When ilmenite-type MnGeO3 (R-3) (+2% uniaxial strain along [0001], other dimensions held) is calculated with DFT-PBE, the maximum site-projected spin moment is 4.769 Bohr magnetons. Measurements on unstrained MnGeO3 (R-3) find an ordered moment of 4.6 μB (for Mn, 4.2 K, time-of-flight neutron powder diffraction).
We ran DFT-r2SCAN on WMoAl10 (P312) (at 4 GPa) and found that its lattice constant a is 4.819 Å, its lattice parameter c is 8.757 Å, its crystallographic density D_x is 5.183 g/cm3, its mean distance to the closest neighbouring atom is 2.712 Å, its minimum first-shell distance around W is 2.712 Å and its distance from tungsten to the furthest atom in its first coordination sphere is 2.782 Å.
When the magnesium zinc telluride Mg3Zn5Te8 (Pmm2) (Pmm2 order with 58% unlike pairs) is calculated with DFT-r2SCAN, the energy measured from that of the Pmm2 ordering with an unlike-pair fraction of 54% is -1.875 meV per atom.
We ran DFT-PBE on ZrGeSi2O8 (P2/m) (+1% biaxial strain in the (100) plane) and found that its volume per atom is 10 Å³ per atom.
When a sheet of VMoSeTe3 is calculated with WC, the DOS near E_F (about ±0.2 eV) is 0.446 states/eV per atom, the spin polarization ratio near the Fermi energy is -38.77 % and the maximum site-projected spin moment is 1.035 Bohr magnetons.
We ran HSE06@PBE on In4SeS3 (P3m1) and found that its calculated E_g is 1.4 eV.
When the gallium indium nitride Ga3InN4 (Cm) is calculated with HSE06@PBE, the calculated E_g is 1.9 eV. In experiments on Ga3InN4 (alloy, P63mc), the band gap is 2.55 eV (film, 105 nm, 295 K, optical transmission).
When HfSnSi2O8 (Pmmm) is calculated with PET-MAD-S 1.6+D3(BJ) (machine-learned potential), the E − E(Immm ordering) is -9.335 meV per atom.
When cadmium tin phosphide chalcopyrite is calculated with B3PW91, the calculated minimum direct band gap is 1.547 eV. In experiments on CdSnP2 (I-42d), the band gap is 1.17 eV.
We ran DFT-PBEsol on La3Ge7 (Cmmm) and found that its formation energy per atom is -0.6 eV per atom.
We ran DFT-PBE on KNaZn2F6 (Fm-3m) (+3% uniaxial strain along [001], other dimensions held) (remark: doubtful) and found that its harmonic mean of the directional hole effective masses is 1.139 mₑ.
When W2Mo2Se7Te (Cm) (+1.5% biaxial strain in the (100) plane) is calculated with HSE06@PBE, the calculated minimum direct band gap is 1.477 eV.